Simulation summary

When PtAl₃ intermetallic [Cmcm] is calculated with a learned potential, on a structure that the potential relaxed and DFT didn't, the MLIP-relaxed volume (no DFT relaxation) is 16.15 Å3/atom and the MLP-predicted formation energy with respect to competing phases for a structure relaxed by the MLP only, without DFT is 48 meV per atom.

We ran a learned potential, on a structure that the potential relaxed and DFT didn't on Cs3P7 [P41] and found that its MLIP-relaxed volume (no DFT relaxation) is 33.60 Å3/atom, its E_f (MLIP energy and geometry, not DFT-relaxed) is -0.476 eV per atom and its MLP-predicted formation energy with respect to competing phases for a structure relaxed by the MLP only, without DFT is 31 meV per atom.

When strontium manganese rhenium oxide (Sr₇Mn₅Re₆O₃₂) [R3] is calculated with a learned potential, on a structure that the potential relaxed and DFT didn't, the MLIP-relaxed volume (no DFT relaxation) is 13.71 Å3/atom, the E_f (MLIP energy and geometry, not DFT-relaxed) is -2.264 eV per atom and the MLP-predicted formation energy with respect to competing phases for a structure relaxed by the MLP only, without DFT is 37 meV per atom.

We ran a learned potential, on a structure that the potential relaxed and DFT didn't on sodium orthosilicate [P1̄] and found that its MLIP-relaxed volume (no DFT relaxation) is 12.55 Å3/atom, its E_f (MLIP energy and geometry, not DFT-relaxed) is -2.380 eV per atom and its MLP-predicted formation energy with respect to competing phases for a structure relaxed by the MLP only, without DFT is -71 meV per atom. Measurements on it find a volume of 12.71 Å³/atom (diffraction) and a formation enthalpy of -490.3 kcal/mol (single crystal, 298 K).

When sodium chromium selenide (Na₂CrSe₂) [Ibam] is calculated with a learned potential, on a structure that the potential relaxed and DFT didn't, the MLIP-relaxed volume (no DFT relaxation) is 23.98 Å3/atom, the E_f (MLIP energy and geometry, not DFT-relaxed) is -0.915 eV per atom and the MLP-predicted formation energy with respect to competing phases for a structure relaxed by the MLP only, without DFT is 131 meV per atom.

When indium rhodium selenide (InRh₃Se₃) [R3̄m] is calculated with a learned potential, on a structure that the potential relaxed and DFT didn't, the MLIP-relaxed volume (no DFT relaxation) is 17.82 Å3/atom, the E_f (MLIP energy and geometry, not DFT-relaxed) is -0.278 eV per atom and the MLP-predicted formation energy with respect to competing phases for a structure relaxed by the MLP only, without DFT is 252 meV per atom.

We ran a learned potential, on a structure that the potential relaxed and DFT didn't on lithium orthogermanate [P4̄2₁c] and found that its MLIP-relaxed volume (no DFT relaxation) is 9.08 Å3/atom, its E_f (MLIP energy and geometry, not DFT-relaxed) is -2.200 eV per atom and its MLP-predicted formation energy with respect to competing phases for a structure relaxed by the MLP only, without DFT is 83 meV per atom. As measured, Li4GeO4 (Cmcm) has a volume of 9.60 Å³/atom (diffraction).

When Co₄Be intermetallic [Ibam] is calculated with a learned potential, on a structure that the potential relaxed and DFT didn't, the MLIP-relaxed volume (no DFT relaxation) is 10.14 Å3/atom, the E_f (MLIP energy and geometry, not DFT-relaxed) is 0.007 eV per atom and the MLP-predicted formation energy with respect to competing phases for a structure relaxed by the MLP only, without DFT is 118 meV per atom.

When lanthanum aluminum fluoride (La₂AlF₉) [Pc] is calculated with a learned potential, on a structure that the potential relaxed and DFT didn't, the MLIP-relaxed volume (no DFT relaxation) is 14.06 Å3/atom, the E_f (MLIP energy and geometry, not DFT-relaxed) is -4.214 eV per atom and the MLP-predicted formation energy with respect to competing phases for a structure relaxed by the MLP only, without DFT is 93 meV per atom.

We ran a learned potential, on a structure that the potential relaxed and DFT didn't on beryllium [Pnma] and found that its MLIP-relaxed volume (no DFT relaxation) is 7.94 Å3/atom, its E_f (MLIP energy and geometry, not DFT-relaxed) is 0.056 eV per atom and its MLP-predicted formation energy with respect to competing phases for a structure relaxed by the MLP only, without DFT is 56 meV per atom. Experiment gives Be (P63/mmc) a volume of 8.11 Å³/atom (diffraction).

We ran a learned potential, on a structure that the potential relaxed and DFT didn't on K2Cu2NiO4 [C2/m] and found that its MLIP-relaxed volume (no DFT relaxation) is 15.53 Å3/atom, its E_f (MLIP energy and geometry, not DFT-relaxed) is -1.134 eV per atom and its MLP-predicted formation energy with respect to competing phases for a structure relaxed by the MLP only, without DFT is 24 meV per atom.

When CaBi2 [Cmmm] is calculated with a learned potential, on a structure that the potential relaxed and DFT didn't, the MLIP-relaxed volume (no DFT relaxation) is 30.46 Å3/atom, the E_f (MLIP energy and geometry, not DFT-relaxed) is -0.591 eV per atom and the MLP-predicted formation energy with respect to competing phases for a structure relaxed by the MLP only, without DFT is 15 meV per atom. Experiment gives CaBi2 (Cmcm) a volume of 30.82 Å³/atom (diffraction).

We ran a learned potential, on a structure that the potential relaxed and DFT didn't on cesium telluride [P3̄m1] and found that its MLIP-relaxed volume (no DFT relaxation) is 51.15 Å3/atom, its E_f (MLIP energy and geometry, not DFT-relaxed) is -1.084 eV per atom and its MLP-predicted formation energy with respect to competing phases for a structure relaxed by the MLP only, without DFT is 119 meV per atom. Measurements on Cs2Te (Pnma) find a formation enthalpy of -363 kJ/mol (at 298.15 K, by solution calorimetry).

We ran a learned potential, on a structure that the potential relaxed and DFT didn't on Ni₈PbBi intermetallic [Cm] and found that its MLIP-relaxed volume (no DFT relaxation) is 14.55 Å3/atom, its E_f (MLIP energy and geometry, not DFT-relaxed) is 0.068 eV per atom and its MLP-predicted formation energy with respect to competing phases for a structure relaxed by the MLP only, without DFT is 73 meV per atom.

When BiC₆F₃ [P1] is calculated with a learned potential, on a structure that the potential relaxed and DFT didn't, the MLIP-relaxed volume (no DFT relaxation) is 11.42 Å3/atom, the E_f (MLIP energy and geometry, not DFT-relaxed) is -0.914 eV per atom and the MLP-predicted formation energy with respect to competing phases for a structure relaxed by the MLP only, without DFT is 36 meV per atom.

We ran a learned potential, on a structure that the potential relaxed and DFT didn't on vanadium indium selenide (V₃In₂Se₂) [R3̄m] and found that its MLIP-relaxed volume (no DFT relaxation) is 19.00 Å3/atom, its E_f (MLIP energy and geometry, not DFT-relaxed) is -0.331 eV per atom and its MLP-predicted formation energy with respect to competing phases for a structure relaxed by the MLP only, without DFT is 165 meV per atom.